First-principles data

r2SCAN meta-GGA predicts that LiSbF6 (space group Fm-3m) (remark: doubtful) has a harmonic average of the effective mass of holes over crystal directions of 2.996 m_e.

DFT-LDA gives Fe3Co2PtNi2 (space group Fmmm) an electronic density of states near the Fermi level (within about 0.2 eV) of 0.885 states/eV per atom, a degree of spin polarisation around E_F of -34.80 % and a highest spin moment of any atom of 2.713 Bohr magnetons.

HSE12 gives TiSn3SSe7 (space group P3m1) (at 4 GPa) a theoretical direct gap E_g,dir of 1.200 eV.

MACE-MPA-0 (machine-learned potential) predicts that Mo2VCr2N5 (space group R3m) (remark: doubtful: it relaxed to a cell whose proportions differ from the given one's by over 8%) has a volume per atom of 9 Å^3/atom.

DFT (PBEsol) predicts that CaSb2O6 (space group P4/mmm) has a formation energy of -1.8 eV per atom.

DFT-LDA gives Ni2In-type Mn2Sn (ferromagnetic) a net magnetization of 1.8 μB per atom. In the lab, Mn2Sn (P63/mmc) shows a saturation moment per atom of 0.9 μB.

rev-vdW-DF2 gives HgGeSe (space group P3m1) a formation energy of -0.1 eV per atom.

rev-vdW-DF2 gives ordered In0.625Ga0.375S (space group P3m1) a formation energy of -0.6 eV per atom.

r2SCAN meta-GGA predicts that Y2Mo2O7 (space group Fd-3m) (biaxially strained by +2% in the (001) plane) has a net magnetization of 0.4 μB per atom.

DFT (PBEsol) predicts that CoPt3 (space group C2/m) (120° spin spiral) has a net magnetization of 0.0 μB per atom. Experiment gives Co0.25Pt0.75 (Pm-3m) a saturation moment per atom of 0.7 μB.

PET-OMat-S+D3(BJ) (machine-learned potential) gives ZrSn2S6 (space group P-31m) (P-31m order with 33% unlike pairs) a formation energy of -0.9 eV per atom.

r2SCAN meta-GGA predicts that Ni6CuAgIn4 (space group I4/mmm) (at the lattice parameters of Ni6CuAgAl4) has a mean nearest-neighbour distance of 2.475 Å and a mean bond length between the In site and its 8 nearest neighbours of 2.529 Å.

HSE06 hybrid DFT predicts that Ta6NiAl (space group Pm-3) has a formation energy of -0.1 eV per atom.

DFT-LDA gives Bi2Sb4Se9 (space group P-1) (remark: doubtful: the gap is so narrow that the bands may be crossed or inverted) a theoretical E_gap of 0.1 eV.

r2SCAN meta-GGA gives TiSi2O6 (space group C2) (+5.4% [001]/[010] shear strain) a mean nearest-neighbour distance of 1.639 Å, a shortest Si–neighbor distance in the first coordination shell of 1.615 Å and a longest Si–neighbour distance in the first coordination sphere of 1.626 Å.

r2SCAN meta-GGA predicts that cubic KTaO3 (remark: doubtful) has a harmonic average of the effective mass of holes over crystal directions of 1.476 m_e.